Calculated properties

mercury gallium aluminum oxide (HgGaAlO4) (No. 74)
functional: hybrid DFT (HSE06)
calculated energy gap: 2.5 eV

Mn3Co4Si (I4/mmm), (100) surface
functional: DFT (r2SCAN)
specific surface energy: 2.4 J m-2

PrCu2Al (Cmcm)
functional: DFT (r2SCAN)
crystal density: 6.35 g/cm³
decomposition energy (negative if stable): 72 meV per atom
DOS at EF: 0.78 per eV per atom

Sm2(CN2)3 (No. 12)
functional: r2SCAN+rVV10
crystal density: 4.74 g/cm³
decomposition energy (negative if stable): -272 meV per atom

chalcopyrite AgAlTe2, start: r²SCAN
functional: G₀W₀@r2SCAN
minimum direct band gap Eg (G0W0 on r2SCAN): 2.51 eV
G₀W₀/r²SCAN gap difference Eg(direct) − Eg(fundamental): 0.00 eV
expt.: band gap 2.27 eV (chalcopyrite, 300 K)

Pt11PS24 (R-3)
functional: rev-vdW-DF2
crystal density: 7.43 g/cm³
decomposition energy (negative if stable): 9 meV per atom
DOS at EF: 0.31 per eV per atom

barium copper telluride (BaCuTe2) (No. 14)
functional: DFT (r2SCAN)
net magnetization: 0.0 μB/atom

SrNb2O4 (Pbcm), (010) surface
functional: band alignment (HSE06, as a correction to r2SCAN)
ΔEc relative to GaN (HSE06): 2.93 eV
HSE06 hole injection barrier from GaN: -4.27 eV
minimum carrier injection barrier from GaN at the lowest-energy surface in HSE06: -4.27 eV

TlAsO3 (R-3)
functional: rev-vdW-DF2
ΔHf: -1.2 eV per atom

Ag2HgSiTe4 (I-42m)
functional: HSE06+D3
net magnetization: 0.0 μB/atom

Ca2AlTaO6 (P21/c)
functional: DFT (r2SCAN)
shear modulus μ: 113 GPa
modulus of elasticity in tension: 283 GPa

mercury beryllium telluride (HgBeTe2) (No. 122), Cu(Be)
functional: the study of a defect (r2SCAN+rVV10, against HSE06's band edges)
defect formation energy (DFE) with EF at the center of the band gap, under defect-favoring growth conditions: -0.20 eV

hexagonal NbSi2(11-22)
functional: DFT-LDA
specific surface energy: 2.5 J m-2

Sr3Au4Al4 (I-43m), (110) surface
functional: DFT (PBEsol)
remark: perhaps lowered by a distortion
specific surface energy: 0.9 J m-2

ilmenite-type MgSnO3 (R-3), neutral Sn vacancy
functional: DFT (r2SCAN)
ΔM_tot per vacancy: 0.00 μ_B

Ni3Sn-type La3Al (No. 194)
functional: DFT (r2SCAN)
average vacancy-set energy: 0.95 eV

lutetium yttrium rhodium boride (LuYRh8B8) (No. 115), (001) facet
functional: DFT (r2SCAN)
adsorption energy of intact CH4 (r²SCAN): -0.34 eV

Y5GaSe5 (C2/m), neutral Y vacancy, Y-rich
functional: DFT (r2SCAN)
formation energy E_f: 4.3 eV

Cu8Ga7AsO16 (No. 12)
functional: r2SCANh
net magnetization: 0.0 μB/atom

intermetallic W2CuAl5 (No. 123)
functional: DFT (r2SCAN)
root-mean-square Fermi speed ⟨v_F²⟩^(1/2): 5.07 10⁵ m/s
ωp (E ∥ a): 1.80 eV
ωp,b: 1.80 eV
plasma frequency along the c axis: 2.50 eV

intermetallic Ta5Mo4Fe (No. 123), Ag as a dilute alloying solute
functional: DFT (r2SCAN)
Ag solution enthalpy: 1.26 eV
solution energy of Ag at the solubility limit: 1.26 eV
ΔV_rel(Ag): 1.9 Å3

lanthanum palladium antimonide (La3Pd4Sb4) (No. 71), (105) facet
functional: DFT (r2SCAN)
specific surface energy: 0.8 J m-2

Sc2AsS (P63/mmc)
functional: DFT (r2SCAN)
crystal density: 4.21 g/cm³
decomposition energy (negative if stable): 35 meV per atom
cohesive energy per atom: 5.31 eV per atom
DOS at EF: 0.47 per eV per atom

Bi3TeS6 (P-1), (001) surface
functional: r2SCAN+rVV10
specific surface energy: 0.3 J m-2

ZrRhGe (Pnma)
functional: r2SCAN+rVV10
ΔHf: -1.0 eV per atom

high-pressure CsB5O8
functional: hybrid DFT (HSE06)
volume: 12 Å^3/atom
expt.: CsB5O8 (Pbca): volume 14.02 Å³/atom (diffraction)

intermetallic Sc2NiIn2Sn4 (No. 65)
functional: r2SCAN+rVV10
ΔHf: -0.4 eV per atom

Ba4In2Te2S5(100) (No. 127)
functional: HSE06, as a correction to r2SCAN+rVV10
remark: about 1.3 eV less on a face of like energy
ionisation energy (IE) of the most stable crystal face calculated with HSE06: 5.35 eV
HSE06 electron affinity: 2.45 eV

Rb2CdGeSe4 (No. 70)
functional: hybrid DFT (HSE06)
calculated min. direct gap: 2.97 eV
calculated band gap with SOC: 2.93 eV

ZnV3O(PO4)3 (No. 4)
functional: r2SCAN+U
ΔHf: -2.4 eV per atom

chalcopyrite-type ZnGeP2(110)
functional: r2SCAN+rVV10
specific surface energy: 1.0 J m-2

CuHg2GaSe4 (I-42m)
functional: DFT (PBEsol)
incompressibility: 60 GPa